First-principles data

Compound & Space group & experiment & Functional & Remark & Result \\
\hline
SrNi2Ge & P63/mmc & - & r2SCAN, from the Fermi surface & - & directionally averaged Drude plasma energy 5.29 eV \\
SnNi3N & Pm-3m & - & DFT-r2SCAN & - & V/N 11.6 Å³/atom \\
TlRbBr4 & I41/a & - & DFT-r2SCAN & without LO-TO splitting & highest phonon wavenumber at q = 0 (without LO–TO splitting) 185 cm-1 \\
ZrHf2Sb & I-4 & - & DFT-r2SCAN & - & heat of formation -0.47 eV atom⁻¹ \\
Nb4TiZr & P-3m1 & - & DFT-r2SCAN & - & ρ 7.59 g/cc; formation energy ΔEcp relative to the most competing phases 45 meV atom⁻¹; cohesive energy per atom 5.97 eV atom⁻¹; N(EF) 1.25 per eV per atom \\
Ga3SbP2 & Imm2 & - & DFT-r2SCAN & - & electron effective mass 0.25 m0 \\
K3Nb3W2O15 & Cmm2 & - & DFT-r2SCAN & without LO-TO splitting & highest phonon wavenumber at q = 0 (without LO–TO splitting) 946 cm-1 \\
CuSH & P-3m1 & - & DFT-r2SCAN & - & electron effective mass 0.38 m0 \\
Ta3TiS8 & P-3m1 & - & DFT-r2SCAN & - & heat of formation -1.27 eV atom⁻¹ \\
Cu2HfSi2 & I4/mmm & - & PBEsol, Reuss's bound at 300 K & - & PBEsol-calculated K_Reuss at room temperature 153 GPa \\
NaGeP & R3m & - & DFT-PBE & - & electron effective mass in the lightest direction 0.23 m0; effective electron mass mn* in the direction of largest mass 0.44 m0; DOS effective mass of electrons mde 0.94 m0; energy of the next band above the CBM at the same k-point, relative to the CBM 2.10 eV; closest approach in energy of the next band to the lowest conduction band in the vicinity of the CBM 1.81 eV; hole effective mass in the lightest direction 0.17 m0 \\
AlIn2F4 & Cmce & - & a learned potential, on a structure that the potential relaxed and DFT didn't & - & equilibrium volume V0 from ML force field relaxation only (no DFT relaxation) 15.59 Å³/atom; MLFF formation energy E_form of the MLFF-optimised structure without DFT re-optimisation -2.598 eV atom⁻¹; ML-potential decomposition energy (negative if stable, structure relaxed by the potential and not by DFT) 169 meV atom⁻¹ \\
CaKF3 & Pnma & - & DD-r2SCANH & - & Eg^dir − Eg (DD-r2SCANH) 0.02 eV \\
NaLa(SO4)2·H2O & P3121 & - & DFT-r2SCAN & - & net magnetization 0.00 Bohr magnetons per atom \\
ZnRuSrH6 & F-43m & - & DFT-r2SCAN & - & computed band gap 2.72 eV \\
Ag3K3As2 & R-3m & volume 27.64 Å³/atom (diffraction) & DFT-r2SCAN & - & V/N 27.6 Å³/atom \\